Computed values

Ti4ZrN4 [I4/m], -4.5% biaxial strain in the (001) plane | MACE-MPA-0 (machine-learned potential) | energy relative to the unstrained cell 81.43 meV/atom | mean in-plane stress, positive in tension -28.54 GPa
rhombohedral Y₂AgC [R-3m] | DFT (PBEsol) (remark: without LO-TO splitting) | highest zone-center phonon 424 cm⁻¹
orthorhombic WNi₂ [Immm], at the lattice parameters of WPt₂ | SevenNet-0 (machine-learned potential) | lowest optical phonon at the zone centre (negative if imaginary) 36.97 cm⁻¹
Pd5GeSi4 [P4/mmm] | DFT-LDA (remark: doubtful: it includes the strain energy of another functional's geometry) | formation energy -0.3 eV per atom
tetragonal V₂RhGa [P4/mmm] | r2SCAN+SOC | formation energy -0.4 eV per atom
tetragonal WZnAl₂ [I-4m2] | optB86b-vdW | density of states within about 0.2 eV of the Fermi level 0.143 states/eV per atom
beta-arsenic(III) telluride [R-3m], +0.8% isotropic strain within the (0001) plane | rVV10 (remark: doubtful: the gap is so narrow that the bands may be crossed or inverted) | calculated smallest direct gap 0.067 eV; vs lab value: unstrained As2Te3 (C2/m): band gap 0.43 eV
tetragonal Sc₃Cu₂Zn [P4/mmm], [110] axis strained uniaxially by +1% | r2SCAN meta-GGA | volume 18 Å³ per atom
Ag7In [Fm-3m] | vdW-DF-C09 | volume 17 Å³ per atom
Pd2ZnAl [P4/mmm] | r2SCAN meta-GGA | resistivity times mean free path, ρλ (in the basal plane) 8.433 10⁻¹⁶ Ω m² | resistivity times mean free path, ρλ (along c) 8.439 10⁻¹⁶ Ω m²
tetragonal CrReNi₈ [P4/m] | DFT (PBEsol) | formation energy -0.1 eV per atom
Li6Cl2I3Br [P1] | r2SCAN meta-GGA | volume 27 Å³ per atom
NaLa2TaO6 [P21/c], +2% uniaxial strain along [100] | HSE06 hybrid DFT | calculated band gap 5.7 eV
monoclinic AgPbAlTe₃ [Cm] | TM | hole mass (harmonic mean over directions) 0.545 m_e
tetragonal BaCuIn₃ [I-4m2] | MACE-MPA-0 (machine-learned potential) (remark: without LO-TO splitting) | highest zone-center phonon 151 cm⁻¹
tetragonal Sc₂AlN₃ [I4/mmm], [001] axis strained uniaxially by +0.75% | PET-MAD-S 1.6 (machine-learned potential) | volume 10 Å³ per atom